First-principles data

CsKPdO2 in No. 12 / DFT-r2SCAN / average volume per atom: 18.7 Å3/atom
Sc2TeSe3 in P1, -3% biaxial strain in the (010) plane / r2SCANh / computed band gap: 0.87 eV
IrNiSi2 in Pmn21 / DFT-PBEsol / average volume per atom: 13.1 Å3/atom
tetragonal BaMoO4, uniaxial [100] strain of +2.4% / DFT-PBEsol / average volume per atom: 16.4 Å3/atom; vs measured: unstrained BaMoO4 (I41/a): volume = 16.67 Å³/atom (298 K, diffraction)
Ga4CO4 in I-4 / DFT-HSE06 (remark: without LO-TO splitting) / maximum zone-center phonon frequency (no LO-TO splitting): 783 cm⁻¹
Mg5ZnO6 in No. 187, -1% (11-20) biaxial strain / PET-OMAD-S (machine-learned potential) / strain energy: 1.162 meV/atom / avg. in-plane stress (+ = tension): -1.669 GPa
RuAl2 in No. 139 / DFT-PBEsol / K0: 179 GPa
MgLa2ZrO6 in R-3, on the lattice of MgLa2TiO6 / DFT-r2SCAN / lowest zone-center optical phonon frequency (negative if imaginary): -56.21 cm⁻¹